First-principles data

ThCr2Si2-type LuIr2Si2 by r²SCAN => shear modulus 111 GPa, elastic modulus 281 GPa
LiCu2Al (space group Fm-3m) by r²SCAN => shear modulus 49 GPa, elastic modulus 127 GPa
ScHf6TaGe16 (space group C2) by r²SCAN => shear modulus 74 GPa, elastic modulus 185 GPa
CsLa2PS2 (space group P63/mmc) by r²SCAN+rVV10 => shear modulus 27 GPa, elastic modulus 69 GPa
zincblende InAs (space group F-43m) by r²SCAN => shear modulus 29 GPa, elastic modulus 74 GPa; vs expt.: shear modulus = 29.5 GPa (isotropic average of measured elastic constants), Young's modulus = 74 GPa
ordered ThTe1.5Se1.5 (space group Pm) by r²SCAN => shear modulus 13 GPa, elastic modulus 32 GPa
HgCd2ZnTe4 (space group P-4m2) by r²SCAN+rVV10 => shear modulus 15 GPa, elastic modulus 42 GPa
LiAlMo2N4 (space group Pnnm) by r²SCAN => shear modulus 209 GPa, elastic modulus 499 GPa
CuAl5O9 (space group P321) by r²SCAN => shear modulus 152 GPa, elastic modulus 379 GPa
MoF3 (space group Pm-3m) by r²SCAN+U+rVV10 => shear modulus 37 GPa, elastic modulus 99 GPa
NbO2Br (space group Pnma) by r²SCAN+D4 => shear modulus 22 GPa, elastic modulus 55 GPa
natisite-type Li2TiSiO5 by r²SCAN => shear modulus 69 GPa, elastic modulus 171 GPa
Ti8CN4 (space group P-4m2) by r²SCAN => shear modulus 111 GPa, elastic modulus 285 GPa
Ni7Ga16SeS32 (space group C2/m) by r²SCAN+rVV10 => shear modulus 26 GPa, elastic modulus 64 GPa
CsTi6Ru8Os8Al8As2 (space group P4/mmm) by r²SCAN => shear modulus 71 GPa, elastic modulus 179 GPa
Mg2AsN3 (space group Cmc21) by r²SCAN => shear modulus 77 GPa, elastic modulus 196 GPa
Zr37N38 (space group R-3) by r²SCAN => shear modulus 158 GPa, elastic modulus 393 GPa
AlSn3SbI8Cl4 (space group P-3) by r²SCAN => shear modulus 3 GPa, elastic modulus 9 GPa
AlSi2P (space group R3m) by r²SCAN+rVV10 => shear modulus 58 GPa, elastic modulus 145 GPa
HfMo3C3 (space group Pm-3m) by r²SCAN => shear modulus 199 GPa, elastic modulus 487 GPa
CuInSe2 (space group P2/m) by r²SCAN+rVV10 => shear modulus 15 GPa, elastic modulus 39 GPa; vs expt.: CuInSe2 (I-42d): shear modulus = 21.81 GPa (polycrystal, 295 K, from pulse-echo speeds of sound); CuInSe2 (chalcopyrite, I-42d): Young's modulus = 68.8 GPa (ultrasound)
NaTa6Nb4S4 (space group P4/mmm) by r²SCAN => shear modulus 23 GPa, elastic modulus 63 GPa
CsCa3SiAs (space group P4/nmm) by r²SCAN => shear modulus 11 GPa, elastic modulus 29 GPa
Cs3ErAs2 (space group Ibam) by r²SCAN => shear modulus 7 GPa, elastic modulus 19 GPa
GdZr3N4 (space group Pm-3m) by r²SCAN => shear modulus 156 GPa, elastic modulus 382 GPa
B2SO6 (space group P21/c) by r²SCAN+rVV10 => shear modulus 20 GPa, elastic modulus 46 GPa
CsSc18Te21 (space group P-62m) by r²SCAN+rVV10 => shear modulus 17 GPa, elastic modulus 43 GPa
CoMnAl2O6 (space group R3) by r²SCAN+U => shear modulus 126 GPa, elastic modulus 321 GPa
normal spinel MgAl2O4 by PBEsol => shear modulus 98 GPa, elastic modulus 251 GPa; vs expt.: shear modulus = 109 GPa (spinel), Young's modulus = 238 GPa (spinel, ceramic, 298 K)
Y8Rh5O8(OH)4Se4S4 (space group P2/m) by r²SCAN+D4 => shear modulus 43 GPa, elastic modulus 113 GPa
HfVAlC (space group P63mc) by PBEsol => shear modulus 115 GPa, elastic modulus 278 GPa
Ni13Ir8Si2B6 (space group Fm-3m) by r²SCAN => shear modulus 76 GPa, elastic modulus 209 GPa